Simulation summary

[GGA-PBEsol] tetragonal CdAu₂SiSe₄ (space group I-4, No. 82) (remark: doubtful): near-Fermi-level density of states (DOS, window half-width ≈ 0.2 eV) = 0.018 states/eV per atom
[PET-OMat-S (machine-learned potential)] tetragonal Ni₂NbHf (space group P4/mmm, No. 123), at 3 gigapascals (remark: without LO-TO splitting): highest-frequency Γ mode without LO–TO splitting = 204 cm^-1
[vdW-DF-cx] trigonal InGaCu₂O₄ (space group P-3m1, No. 164) (remark: without LO-TO splitting): highest-frequency Γ mode without LO–TO splitting = 718 cm^-1
[LAK] Ti2NiSi6 (space group I4/mmm): near-Fermi-level density of states (DOS, window half-width ≈ 0.2 eV) = 0.398 states/eV per atom
[CHGNet 0.3.0 (machine-learned potential)] trigonal barium metaantimonate (BaSb₂O₆) (space group P-31m, No. 162), +2.4% isotropic strain within the (0001) plane: ΔE vs. the undeformed cell = 8.864 meV per atom, mean in-plane normal stress in the tension-positive convention = 3.817 GPa
[GGA-PBEsol] cubic Li₃Pd (space group Pm-3m, No. 221): cell volume per atom = 14 Å3/atom [observed: Li3Pd (Fm-3m): volume = 14.80 Å³/atom (diffraction)]
[GGA-PBE] orthorhombic Co₄Pr₃Si₄ (space group Immm, No. 71): cell volume per atom = 17 Å3/atom
[r²SCAN] tetragonal Hf₂PbBaO₆ (space group P4/mmm, No. 123), sheared by +3.6% between the [100] and [001] axes: ΔE vs. the undeformed cell = 5.027 meV per atom, tangential stress = 3.152 GPa
[r²SCAN] orthorhombic NiCo₃Fe₄ (space group Cmmm, No. 65) (remark: doubtful: it includes the strain energy of another functional's geometry): formation energy = -0.2 eV/atom
[PET-OMat-S (machine-learned potential)] monoclinic MnCrB₈ (space group P2/m, No. 10): formation energy = -0.3 eV/atom
[PET-MAD-S 1.6 (machine-learned potential)] monoclinic GaIn₂AsSb₂ (space group C2/m, No. 12), ordering with C2 symmetry, 50% of pairs unlike: polycrystalline transverse sound velocity = 1.754 km s⁻¹, Debye temperature (elastic) = 200.6 K
[AM05+U] cubic Fe₃N₄ (space group Fd-3m, No. 227): near-Fermi-level density of states (DOS, window half-width ≈ 0.4 eV) = 0.404 states/eV per atom, spin polarisation in the vicinity of the Fermi level = 51.05 %, largest local spin magnetic moment μ_spin = 3.665 μB
[LDA] triclinic AlScGa₂O₆ (space group P1, No. 1), +1.5% equibiaxial strain in (100), other strain components zero: effective mass of electrons = 0.34 m_0
[GGA-PBE] cubic TiHfSrBaO₆ (space group F-43m, No. 216) (remark: doubtful: it includes the strain energy of another functional's geometry): formation energy = -3.2 eV/atom
[MACE-MPA-0 (machine-learned potential)] monoclinic MnHgS₂ (space group Cm, No. 8), -0.8% isotropic strain within the (001) plane: ΔE vs. the undeformed cell = 0.717 meV per atom, mean in-plane normal stress in the tension-positive convention = -0.584 GPa
[WC] cubic Mn₂NiS₄ (space group Fd-3m, No. 227): calculated E_gap = 0.0 eV
[GGA-PBEsol] BiRuFe2O6 (space group R3): total magnetic moment per atom = 0.1 μB/atom
[GFN1-xTB (tight binding)] B1 silver monochloride, uniaxial strain ∥ [110]: -0.75% (remark: doubtful): hole conductivity effective mass (directional harmonic mean) = 0.937 m_0
[GFN1-xTB (tight binding)] hcp iridium (space group P6₃/mmc, No. 194), at 10 gigapascals: lowest zone-centre optic mode frequency (negative when imaginary) = 74.25 cm^-1
[GGA-PBE] CaSc2ZrO6 (space group R32): formation energy = -3.3 eV/atom
[PBE+D3(BJ)] trigonal HfSSe (space group P3m1, No. 156), uniaxial strain ∥ [11-20]: +1%: lowest zone-centre optic mode frequency (negative when imaginary) = 110.5 cm^-1
[LDA] h-BN (space group P63/mmc): calculated E_gap = 3.4 eV [observed: band gap = 6.4 eV (hexagonal, approximate)]
[GGA-PBE] In5P3Sb2 (space group Cm) (remark: doubtful: it includes the strain energy of another functional's geometry): formation energy = -0.1 eV/atom
[EAM (force field)] ZrGa2-type Al₂Ti, uniaxial strain ∥ [010]: -1%: cell volume per atom = 17 Å3/atom [observed: unstrained Al2Ti (Cmmm): volume = 16.09 Å³/atom (diffraction)]